Simulation summary

dolomite-type Mg₀.₅Cd₀.₅CO₃ (R3̄, No. 148), -3% uniaxial deformation along [112̄0]
functional: hybrid DFT (HSE06)
CBM effective mass: 0.94 m_0

LaPdIn₄Ga₂ (P4/mmm, No. 123)
functional: SevenNet-0 (machine-learned potential)
lowest Γ-point phonon frequency excluding acoustic modes (imaginary reported as negative): 30.62 1/cm

ScCo₂TaO₆ (R3, No. 146)
functional: hybrid DFT (HSE06)
remark: doubtful: the cells may be in different spin or electronic states, so their differences needn't come from the stated change
magnetization M: 0.20 μB per atom

SnGe5Te6 (P2/m)
functional: PET-OMat-S (machine-learned potential)
modulus of rigidity (Hill average): 26.95 GPa
Young's modulus E in the Hill approximation: 66.94 GPa
isotropic Poisson ratio (VRH): 0.242
polycrystalline longitudinal elastic wave velocity vl: 3.586 km s⁻¹
transverse sound velocity vt of the polycrystalline aggregate: 2.093 km s⁻¹
θD from elastic constants: 227.4 K

Fe₃CoNi₈ (Cmmm, No. 65), +1.5% biaxial strain in (001), no Poisson relaxation
functional: MEAM (force field)
energy difference ΔE with respect to the unstrained lattice: 6.504 meV per atom
average in-plane stress (tensile positive): 5.950 GPa

MnCoHfSi₂ (I4̄m2, No. 119)
functional: DFT (r2SCAN)
remark: without LO-TO splitting
top zone-centre optical mode: 483 1/cm

NaMnAsO4 (I-4)
functional: SevenNet-0 (machine-learned potential)
elastic modulus C44: 20.94 GPa
isotropic Poisson ratio (VRH): 0.311
polycrystalline longitudinal elastic wave velocity vl: 4.241 km s⁻¹
transverse sound velocity vt of the polycrystalline aggregate: 2.223 km s⁻¹
θD from elastic constants: 290.6 K

Ti₃Cr₂C₂N₃ (R3m, No. 160)
functional: DFT (PBEsol)
E_f: -1.02 eV/atom

Zn2Sn2SiO8 (C2/m)
functional: MACE-MPA-0 (machine-learned potential)
V/N: 13.2 Å3/atom

C10H4Cl2N4Te4 (P21/c)
functional: B3PW91
calculated minimum direct band gap: 2.020 eV

Ti₄W₅ (I4/mmm, No. 139)
functional: DFT (r2SCAN)
compression modulus: 202 GPa

Ga₂NSb (P3m1, No. 156), under +4.5% shear between [11̄00] and [0001]
functional: DFT (PBEsol)
shear component of the stress tensor: 0.299 GPa

ordered Zn₀.₅Hg₀.₅S₀.₅Se₀.₅ (P3m1, No. 156), with the lattice vectors of CdHgSSe
functional: PET-OMat-S (machine-learned potential)
remark: without LO-TO splitting
top zone-centre optical mode: 231 1/cm

ordered ZnSe₀.₅Te₀.₅ (R3m, No. 160), R3m-type order, 25% pairs of dissimilar atoms
functional: PET-OMat-S (machine-learned potential)
V/N: 26.6 Å3/atom

Nb₂WVSe₈ (Cmmm, No. 65)
functional: hybrid DFT (HSE06)
remark: doubtful: it includes the strain energy of another functional's geometry
E_f: -0.59 eV/atom

Sr₂Ca₂AsBiO (I4mm, No. 107), (110)-plane biaxial strain: -1.5%
functional: DFT (PBEsol)
CBM effective mass: 0.17 m_0

CoRu₅ (Amm2, No. 38)
functional: DFT (PBEsol)
N(E) within ~0.2 eV of EF: 0.932 states/eV per atom
spin polarisation near the Fermi level: 0.72 %
largest local spin magnetic moment μ_spin: 0.496 Bohr magnetons

C₆H₁₂N₂Te₄ (P1̄, No. 2)
functional: PBEsol+D3(BJ)
CBM effective mass: 1.17 m_0

FeTi2Te4 (C2/m)
functional: N12
N(E) within ~0.2 eV of EF: 0.692 states/eV per atom

Pb₂SnO₄ (I4/mmm, No. 139), 3 GPa
functional: mBJ
CBM effective mass: 0.48 m_0

Ti₃Ru₂Cu (P3̄m1, No. 164)
functional: SCAN+rVV10
calculated bandgap: 0.00 eV

La6Co2Pd (P-31m), P-31m order with 33% unlike pairs
functional: DFT (r2SCAN)
V/N: 32.6 Å3/atom

double perovskite La₂FeCoO₆ (R3̄, No. 148), -2.25% uniaxial deformation along [0001]
functional: HSE06+BSE
remark: doubtful
lowest direct exciton binding energy: 0.666 eV

hcp Mn (P63/mmc), at 10 GPa, started as hcp
functional: WC
V/N: 10.1 Å3/atom
observed: Mn (I-43m) at ambient pressure: volume 12.21 Å³/atom (298 K, diffraction)

YC₂ (C2/c, No. 15)
functional: DFT (PBEsol)
calculated bandgap: 0.00 eV
observed: YC2 (CaC2 type (C11a), body-centred tetragonal, I4/mmm): band gap 0 eV (a metal, no gap)

Ni₉AuBi₂ (P4/mmm, No. 123), with the lattice vectors of Ni₉AuSn₂
functional: DFT (PBEsol)
magnetization M: 0.05 μB per atom

ordered Cd₀.₅Zn₀.₅S₀.₅Se₀.₅ (P6₃mc, No. 186), (101̄0)-plane biaxial strain: +1%
functional: TASK
calculated minimum direct band gap: 2.580 eV
observed: Cd0.5Zn0.5S0.5Se0.5 (wurtzite, P63mc): band gap 2.45 eV (film, 300 K, optical transmission)

Ni₆InSb (P4/mmm, No. 123)
functional: hybrid DFT (HSE06)
calculated bandgap: 0.00 eV

Mg2NiAl (P63/mmc)
functional: PET-OMat-S (machine-learned potential)
V/N: 16.9 Å3/atom

Ti₂Sn (P6₃/mmc, No. 194), uniaxial strain ∥ [112̄0]: +3%, transverse dimensions constant
functional: DFT (r2SCAN)
average nearest-neighbour interatomic distance: 2.776 angstrom
shortest Sn nearest-neighbour distance: 2.758 angstrom
largest Sn–ligand distance in the first coordination shell: 3.128 angstrom

C₂H₃N (P2₁/c, No. 14)
functional: vdW-DF2
remark: doubtful
direction-averaged hole mass mh (harmonic mean): 7.542 m_0

Zr₃Pd₂Ni₂Bi₂As₂ (Pm, No. 6)
functional: hybrid DFT (HSE06)
calculated bandgap: 0.00 eV